DFT results

Calculations on Cl₄NaTl (P4/nbm, no. 125) with r2SCAN meta-GGA yield an atomic volume of 29.2 Å^3/atom.
Experiment gives AlAsO4 (P3121) a volume of 13.61 Å³/atom (173 K, diffraction). With HSE06 hybrid DFT, we obtain for AlAsO4 (I-4) an atomic volume of 16.8 Å^3/atom.
With r2SCAN+rVV10, we obtain for HgIn2S2 (P-3m1) an atomic volume of 27.6 Å^3/atom.
Calculations on ScTa3 (Fm-3m) with r2SCAN meta-GGA yield an atomic volume of 18.9 Å^3/atom.